Crystal	Space group	System	Functional	Result	measured
B$_3$AlP$_4$	Amm2, #38	-	r²SCAN	shear modulus (Hill average) 107.2 GPa; Young's modulus (Hill average) 254.0 GPa; Poisson's ratio (Hill average) 0.185; Vickers hardness (empirical estimate) 16.18 GPa; longitudinal speed of sound in a polycrystal 10.05 km/s	-
Ca$_3$Cu$_2$Cd$_2$P$_4$	P$\bar{3}$m1, #164	lattice parameters set to Ca$_3$Cu$_2$Zn$_2$P$_4$ values	r²SCAN	shear modulus (Hill average) 56.22 GPa; Young's modulus (Hill average) 141.4 GPa; elastic constant C11 200.7 GPa; elastic constant C12 72.79 GPa; elastic constant C13 56.78 GPa	-
FeSbO$_4$	I4$_1$md, #109	-	MACE-MPA-0 (machine-learned potential)	shear modulus (Hill average) 81.98 GPa; Young's modulus (Hill average) 207.6 GPa; Poisson's ratio (Hill average) 0.266; longitudinal speed of sound in a polycrystal 6.691 km/s; transverse speed of sound in a polycrystal 3.778 km/s; elastic Debye temperature 552.0 K	-
TaWNiAl5	Pmm2	-	MACE-MPA-0 (machine-learned potential)	shear modulus (Hill average) 70.49 GPa; Young's modulus (Hill average) 184.8 GPa; Poisson's ratio (Hill average) 0.311; longitudinal speed of sound in a polycrystal 5.693 km/s; transverse speed of sound in a polycrystal 2.981 km/s; elastic Debye temperature 406.1 K	-
ZnAc$_2$O$_4$	I4/mmm, #139	-	GGA-PBEsol	shear modulus (Hill average) 66.32 GPa; Young's modulus (Hill average) 173.0 GPa; elastic constant C11 243.5 GPa; elastic constant C12 91.15 GPa; elastic constant C13 103.6 GPa	-
GeSeTe	P1, #1	-	rev-vdW-DF2	shear modulus (Hill average) 12.05 GPa; Young's modulus (Hill average) 30.93 GPa; Poisson's ratio (Hill average) 0.283	-
Cu2CaSiSSe3	Cm	-	GGA-PBEsol	shear modulus (Hill average) 14.41 GPa; Young's modulus (Hill average) 40.05 GPa; Poisson's ratio (Hill average) 0.389; longitudinal speed of sound in a polycrystal 4.218 km/s; transverse speed of sound in a polycrystal 1.796 km/s	-
NbB$_{12}$	Fm$\bar{3}$m, #225	-	PET-OMat-S (machine-learned potential)	shear modulus (Hill average) 191.8 GPa; Young's modulus (Hill average) 451.9 GPa; elastic constant C11 400.5 GPa; elastic constant C12 150.5 GPa; elastic constant C44 255.7 GPa; Poisson's ratio (Hill average) 0.178	-
Ge8Bi2AsP3	Pm	-	MACE-MPA-0 (machine-learned potential)	shear modulus (Hill average) 22.59 GPa; Young's modulus (Hill average) 59.86 GPa; Poisson's ratio (Hill average) 0.325; longitudinal speed of sound in a polycrystal 3.661 km/s; transverse speed of sound in a polycrystal 1.864 km/s; elastic Debye temperature 224.4 K	-
Y4PtTe3	Cmmm	-	SevenNet-l3i5 (machine-learned potential)	shear modulus (Hill average) 19.93 GPa; Young's modulus (Hill average) 53.08 GPa; Poisson's ratio (Hill average) 0.332; longitudinal speed of sound in a polycrystal 3.464 km/s; transverse speed of sound in a polycrystal 1.739 km/s; elastic Debye temperature 188.2 K	-
BaLuCuTe$_3$	Cmcm, #63	-	PET-OMAD-S (machine-learned potential)	shear modulus (Hill average) 17.69 GPa; Young's modulus (Hill average) 45.72 GPa; Poisson's ratio (Hill average) 0.292; longitudinal speed of sound in a polycrystal 2.907 km/s; transverse speed of sound in a polycrystal 1.576 km/s; elastic Debye temperature 169.5 K	-
Sn4Si3	R3m	-	PET-OMat-S (machine-learned potential)	shear modulus (Hill average) 27.19 GPa; Young's modulus (Hill average) 68.50 GPa; elastic constant C11 85.90 GPa; elastic constant C12 26.73 GPa; elastic constant C13 26.38 GPa; elastic constant C33 97.74 GPa	-
YTaO$_4$	Cmc2$_1$, #36	-	SevenNet-l3i5 (machine-learned potential)	shear modulus (Hill average) 63.50 GPa; Young's modulus (Hill average) 158.6 GPa; Poisson's ratio (Hill average) 0.249; longitudinal speed of sound in a polycrystal 5.297 km/s; transverse speed of sound in a polycrystal 3.062 km/s; elastic Debye temperature 423.5 K	YTaO4 (P2/c): Young's modulus = 182 GPa (film, nanoindentation)
Cd$_3$Be$_2$S$_5$	Imm2, #44	-	PET-OMat-S (machine-learned potential)	shear modulus (Hill average) 28.28 GPa; Young's modulus (Hill average) 74.08 GPa; Poisson's ratio (Hill average) 0.310; longitudinal speed of sound in a polycrystal 4.987 km/s; transverse speed of sound in a polycrystal 2.618 km/s; elastic Debye temperature 317.2 K	-
LuVN$_2$	P6$_3$/mmc, #194	lattice parameters set to LuNbN$_2$ values	PET-OMAD-S (machine-learned potential)	shear modulus (Hill average) 128.8 GPa; Young's modulus (Hill average) 303.7 GPa; elastic constant C11 354.6 GPa; elastic constant C12 73.57 GPa; elastic constant C13 41.46 GPa; elastic constant C33 398.2 GPa	-
CSi$_5$	R32, #155	-	GFN1-xTB (tight binding)	shear modulus (Hill average) 53.74 GPa; Young's modulus (Hill average) 137.7 GPa; elastic constant C11 182.1 GPa; elastic constant C12 72.36 GPa; elastic constant C13 58.95 GPa; elastic constant C33 200.9 GPa	-
Ni$_2$AgCuSn$_4$	P$\bar{3}$m1, #164	-	SevenNet-l3i5 (machine-learned potential)	shear modulus (Hill average) 22.72 GPa; Young's modulus (Hill average) 62.14 GPa; elastic constant C11 103.4 GPa; elastic constant C12 74.83 GPa; elastic constant C13 56.70 GPa; elastic constant C33 120.7 GPa	-
VCrP	P$\bar{6}$2m, #189	-	MACE-MPA-0 (machine-learned potential)	shear modulus (Hill average) 99.94 GPa; Young's modulus (Hill average) 257.8 GPa; elastic constant C11 375.2 GPa; elastic constant C12 154.7 GPa; elastic constant C13 157.2 GPa; elastic constant C33 219.4 GPa	-
Pt$_2$AgCu$_2$	I4mm, #107	-	PET-OMat-S (machine-learned potential)	shear modulus (Hill average) 54.97 GPa; Young's modulus (Hill average) 148.0 GPa; elastic constant C11 254.3 GPa; elastic constant C12 106.1 GPa; elastic constant C13 138.6 GPa; elastic constant C33 179.3 GPa	-
Pd$_3$InSn$_2$	P$\bar{6}$m2, #187	-	PET-OMat-S (machine-learned potential)	shear modulus (Hill average) 37.18 GPa; Young's modulus (Hill average) 99.08 GPa; elastic constant C11 151.9 GPa; elastic constant C12 82.43 GPa; elastic constant C13 59.35 GPa; elastic constant C33 179.9 GPa	-
Au$_2$ZnSiS$_4$	Pc, #7	-	PET-MAD-S 1.6 (machine-learned potential)	shear modulus (Hill average) 16.21 GPa; Young's modulus (Hill average) 41.96 GPa; Poisson's ratio (Hill average) 0.294; longitudinal speed of sound in a polycrystal 3.112 km/s; transverse speed of sound in a polycrystal 1.680 km/s; elastic Debye temperature 198.5 K	-
EuAgTeF	P4/nmm, #129	-	SevenNet-l3i5 (machine-learned potential)	shear modulus (Hill average) 17.42 GPa; Young's modulus (Hill average) 46.21 GPa; elastic constant C11 78.33 GPa; elastic constant C12 31.41 GPa; elastic constant C13 33.81 GPa; elastic constant C33 51.77 GPa	-
CrCo$_2$Ir$_2$ZnGa$_2$	P4mm, #99	-	MACE-MPA-0 (machine-learned potential)	shear modulus (Hill average) 78.39 GPa; Young's modulus (Hill average) 207.2 GPa; elastic constant C11 326.5 GPa; elastic constant C12 95.80 GPa; elastic constant C13 162.1 GPa; elastic constant C33 249.8 GPa	-
Ga$_4$B$_3$P$_7$	R3, #146	-	MACE-MPA-0 (machine-learned potential)	shear modulus (Hill average) 47.52 GPa; Young's modulus (Hill average) 121.5 GPa; elastic constant C11 163.0 GPa; elastic constant C12 59.15 GPa; elastic constant C13 50.65 GPa; elastic constant C33 177.0 GPa	-